Ge1 O6 Ti2 in C2, monoclinic / r2SCAN (remark: doubtful) / mean electron mass: 1.92 m_e
14H-SiC, +3% biaxial strain in the (0001) plane, other dimensions held / PBE (remark: doubtful: the result may have an error that comes from the set-up or the analysis) / mean electron mass: 0.46 m_e; vs measured: unstrained SiC (alpha, wurtzite, P63mc): electron mass = 0.6 m_e (300 K)
La1 Lu1 Na2 S4 in C2/m, monoclinic / PBE (remark: doubtful) / mean electron mass: 0.63 m_e
β-Hg₂MoO₄ in P2₁/c, monoclinic, +2.4% uniaxial strain along [001] / LDA (remark: doubtful) / mean electron mass: 1.23 m_e
La3 O6 Y1 in Pm, monoclinic / r2SCAN / mean electron mass: 1.29 m_e
B6 In1 N7 in Fmm2, orthorhombic / r2SCAN+rVV10 / mean electron mass: 0.50 m_e
ordered Zr₀.₅Hf₀.₅O₂ in I4̄m2, tetragonal, on the lattice of ZrTiO4 / r2SCAN+rVV10 / mean electron mass: 0.58 m_e
CdMgGa4O8 in F-43m / PBE+D3 / mean electron mass: 0.24 m_e
La1 Na1 O6 Zr2 in Amm2, orthorhombic / r2SCAN+D3(BJ)-ATM (remark: doubtful) / mean electron mass: 0.81 m_e
Al1 Sc1 Te3 in P3m1, trigonal / LDA (remark: doubtful: the gap is so narrow that the bands may be inverted) / mean electron mass: 0.48 m_e
gamma-Si3N4 in Fd-3m, -2.4% biaxial strain in the (001) plane / PBEsol / mean electron mass: 0.38 m_e; vs measured: Si3N4 (amorphous): electron mass = 0.5 m_e (film, approximate value)
ordered AlAs₀.₇₅Sb₀.₂₅ in Cm, monoclinic, +1% biaxial strain in the (010) plane, other dimensions held / PBEsol / mean electron mass: 0.09 m_e
Li4Cl3Br in C2/m, -1.2% biaxial strain in the (010) plane / r2SCAN / mean electron mass: 0.46 m_e
SnGeO4 in Pmn21 / LDA / mean electron mass: 0.20 m_e
ordered Ge₀.₅Si₀.₅O₂ in P2/c, monoclinic / PBE / mean electron mass: 0.31 m_e
ordered Mo₀.₅W₀.₅Se₂ in P3̄m1, trigonal, +2.4% uniaxial strain along [11-20] / PBE+D3(BJ) (remark: doubtful) / mean electron mass: 0.58 m_e
Ge1 S1, freestanding sheet, +1.2% biaxial strain in its plane / WC (remark: doubtful) / mean electron mass: 0.19 m_e
ordered In₀.₇₅Ga₀.₂₅Se in Pm, monoclinic, -3.6% uniaxial strain along [100] / r2SCAN+D4 / mean electron mass: 0.13 m_e
Si5 Sn1 in P2₁/m, monoclinic, +1% biaxial strain in the (001) plane / r2SCAN / mean electron mass: 0.30 m_e
C2 N4 O1 Y2 in C2/c, monoclinic, +1% biaxial strain in the (001) plane / PBE (remark: doubtful) / mean electron mass: 1.74 m_e
tetragonal BaTiO₃ / PW91 / mean electron mass: 0.62 m_e; vs measured: electron mass = 6.5 m_e (n-type)
Ga1 In1 O3 in R3̄, rhombohedral, +1.2% biaxial strain in the (0001) plane / PBEsol / mean electron mass: 0.17 m_e
Al3 Ga1 N6 Sc2 in Cm, monoclinic, +1% uniaxial strain along [001] / PBEsol / mean electron mass: 0.29 m_e
H6 Li2 O10 S1 Se1 in P1, triclinic / rev-vdW-DF2 / mean electron mass: 0.89 m_e
ordered In₀.₅Ga₀.₅P in Cm, monoclinic, at 1 GPa / r2SCAN / mean electron mass: 0.12 m_e; vs measured: In0.5Ga0.5P (alloy, F-43m): electron mass = 0.092 m_e (film, optically detected cyclotron resonance)
Br6 Hg1 Sn1, freestanding sheet / LDA+U (remark: doubtful) / mean electron mass: 0.96 m_e
ordered In₀.₈Ga₀.₂P in R3m, rhombohedral / LDA (remark: doubtful: the gap is so narrow that the bands may be inverted) / mean electron mass: 0.04 m_e
B1 Ga1 N1 P1 in P6̄m2, hexagonal / rVV10 / mean electron mass: 0.25 m_e
ordered Cd₀.₂₅Zn₀.₇₅O in Cm, monoclinic, +2% uniaxial strain along [100] / GLLB-SC / mean electron mass: 0.19 m_e
ordered W₀.₅Mo₀.₅SSe in Pm, monoclinic / LDA (remark: doubtful) / mean electron mass: 0.56 m_e
Ag1 Al1 Te2 in I4̄2d, tetragonal, +2.25% biaxial strain in the (001) plane / SCAN / mean electron mass: 0.12 m_e
rorisite (CaFCl) in P4/nmm, tetragonal, +2.4% biaxial strain in the (100) plane / AM05 / mean electron mass: 0.83 m_e